According to HSE06@PBE, Al2PSb [P-4m2] (+3.6% shear, axes [110] and [001]) has a calculated band-gap energy of 1.15 eV.

At the PBE0@PBE level, AlSr3N3 [P6_3/m] shows a calculated band-gap energy of 2.08 eV.

According to hybrid DFT (HSE06), MgCd2Zn3Se6 [P31m] has a calculated band-gap energy of 2.32 eV.

At the SCAN level, ZnGeCSe [I2_12_12_1] (P = 20 GPa) (remark: doubtful: so small a gap may close between the k-points) shows a calculated band-gap energy of 0.03 eV.

According to TASK, stannite AZTS (+1.5% (110) biaxial strain, out-of-plane dimension fixed) has a calculated band-gap energy of 1.11 eV.

According to DFT-PBE, CuAuIn [Imma] has a calculated band-gap energy of 0.00 eV.

At the HSEsol level, W4S3Se5 [P3m1] (P3m1 chemical order, 30% hetero-pairs) shows a calculated band-gap energy of 1.17 eV.

According to vdW-DF-cx, W3MoSe8 [Pmm2] has a calculated band-gap energy of 0.90 eV.

According to PBEsol+D3, AlIn4P4As [Cm] (with the lattice vectors of In4AlP4Sb) has a calculated band-gap energy of 0.60 eV.

At the DFT (LDA) level, AgSbSe2 (silver antimony diselenide) [P4/mmm] (ε_[110] = +1.5%, uniaxial) shows a calculated band-gap energy of 0.00 eV. Experiment gives unstrained AgSbSe2 (Fm-3m) a band gap of 0.58 eV (298 K).

At the DFT-PBE level, WO3 (tungstia) [P-42_1m] ((001) in-plane biaxial strain of +0.75%) shows a calculated band-gap energy of 1.51 eV. When unstrained WO3 (P21/c) is measured, the band gap is 2.7 eV.

According to DFT-PBE, AlGa2N3 [P3m1] (P3m1 chemical order, 33% hetero-pairs) has a calculated band-gap energy of 2.26 eV. In the lab, AlGa2N3 (alloy, P63mc) shows a band gap of 4.09 eV (film, photoluminescence peak).

According to PBE+D3(BJ), Al2GaN3 [P6_3mc] has a calculated band-gap energy of 3.50 eV. When Al2GaN3 (alloy, P63mc) is measured, the band gap is 4.87 eV (film, optical transmittance and reflectance).

According to HSE06@PBE, LiH2OBr [Cmcm] has a calculated band-gap energy of 5.81 eV.

According to PBE0@PBE, W4SSe7 [P3m1] ((0001) in-plane biaxial strain of +1.6%) has a calculated band-gap energy of 1.76 eV.

At the DFT-PBEsol level, Al3PAs2 [Imm2] shows a calculated band-gap energy of 1.31 eV.